Computed values

1. PbZnTe2 (R-3m, no. 166), pressure: 3 GPa: GGA-PBE calculated VBM–CBM gap 0.0 eV
2. Pb4SnS3Te2 (I4mm, no. 107), under biaxial strain of -1.5% in the (001) plane: DFT-LDA calculated VBM–CBM gap 0.0 eV
3. Mg2SnGeO6 (R3, no. 146): revPBE calculated VBM–CBM gap 3.1 eV
4. CdZn3O4 (Cm, no. 8), uniaxial ε_[100] = +2%, ε⊥ = 0: PBE+D3(BJ) calculated VBM–CBM gap 0.4 eV; vs measured: CdZn3O4 (alloy, P63mc): band gap 2.46 eV (film, near-band-edge luminescence)
5. Rb6ScAlO6 (Cm, no. 8): DFT-LDA calculated VBM–CBM gap 2.3 eV
6. SnGe7 (P3m1, no. 156): LAK calculated VBM–CBM gap 0.0 eV; vs measured: SnGe7 (alloy, Fd-3m): band gap 0.44 eV (film, 295 K, micro-photoluminescence peak of the direct band-edge emission)
7. SrSn2As2 (R-3m, no. 166): LAK (remark: doubtful: the gap is so narrow that the bands may be crossed or inverted) calculated VBM–CBM gap 0.1 eV
8. InGa3PAs3 (Pm, no. 6): HSE06@PBE calculated VBM–CBM gap 0.9 eV
9. Al5P2As3 (I-4m2), +1% uniaxial strain along [100]: r2SCAN meta-GGA calculated VBM–CBM gap 1.7 eV
10. M-YTaO4 (C2/c, no. 15): HSE06@PBE calculated VBM–CBM gap 5.9 eV; vs measured: optical gap 5.0 eV (single crystal, absorption edge from Tauc plots of polarized transmittance)
11. CdBr2, 2D slab: HSE06 hybrid DFT calculated VBM–CBM gap 4.6 eV
12. AlB2N3 (Cmcm), at 8 GPa: revTPSS calculated VBM–CBM gap 2.4 eV
13. Zn4InGaO7 (P63/mmc, no. 194): HSE06@PBE calculated VBM–CBM gap 2.7 eV; vs measured: Zn4InGaO7 (amorphous): optical gap 2.85 eV (298 K, nominal target composition, film Zn content differs, Tauc plot)
14. NaCuS (P4/nmm, no. 129): GGA-PBEsol calculated VBM–CBM gap 0.3 eV
15. TeN2 (P63/mmc, no. 194), same cell size and shape as WN2: GGA-PBE calculated VBM–CBM gap 0.0 eV
16. rock-salt SrSe (Fm-3m): GW (G0W0 from PBE) calculated VBM–CBM gap 3.6 eV; vs measured: band gap 3.81 eV (NaCl structure, 2 K, indirect, X-Gamma)
17. FeCo3PdNi3 (P-4m2, no. 115), uniaxially strained by +1.2% along [001]: DFT-LDA calculated VBM–CBM gap 0.0 eV
18. In6P5As (Cm): GGA-PBEsol calculated VBM–CBM gap 0.4 eV
19. Ca2SiCO6 (R32, no. 155), under biaxial strain of +2.4% in the (0001) plane: GGA-PBEsol calculated VBM–CBM gap 3.5 eV
20. InTaO4 (P-4m2): HSE06@PBE calculated VBM–CBM gap 4.6 eV
21. InAl2Sb3 (P3m1, no. 156), pressure: 1.5 GPa: PBEsol+SOC calculated VBM–CBM gap 0.6 eV
22. HgMg2S3 (P63mc): PBE+D3 calculated VBM–CBM gap 1.4 eV
23. montroydite (HgO): DFT-LDA calculated VBM–CBM gap 1.1 eV; vs measured: band gap 2.2 eV (at an unstated temperature)
24. WMoS4, 2D slab: PBE0@PBE calculated VBM–CBM gap 3.0 eV